rhombohedral iron trifluoride (FeF₃) [R32, rhombohedral] by r2SCAN+U → largest atomic moment 4.07 μB, magnetisation 0.20 T, lead of parallel spins over the best other order -131 meV per magnetic atom [experiment: FeF3 (R-3c): saturation magnetisation 0.004 T (300 K, weak ferromagnetic moment); FeF3 (pyrochlore, Fd-3m): ordered moment 3.32 μB (for Fe, neutron diffraction)]
Th3Co2Ga4Ge3 [Cmmm] by r²SCAN (remark: the magnetic order is undecided) → largest atomic moment 0.21 μB, magnetisation 0.02 T, size of the spin polarisation at Fermi level 1 %, lead of parallel spins over the best other order 0.5 meV per magnetic atom
triclinic Fe₂ScNbO₆ [P1, triclinic] by r2SCAN+U → largest atomic moment 3.45 μB, magnetisation 0.00 T, lead of parallel spins over the best other order -3 meV per magnetic atom
tetragonal TiTaNb [P4/nmm, tetragonal] by r²SCAN → energy of formation 0.05 eV per atom
TlAlF4 [C2/c] by LDA → energy of formation -3.19 eV per atom
tetragonal K₂Ag₄Se₃ [P4̄m2, tetragonal] by GGA-PBE → volume 44.7 Å³ per atom [experiment: K2Ag4Se3 (C2/m): volume 24.69 Å³/atom (diffraction)]
tetragonal ScCrWO₆ [P4₂nm, tetragonal] by r²SCAN → energy of formation -2.79 eV per atom
alpha-divanadium carbide by r²SCAN → bulk modulus 260 GPa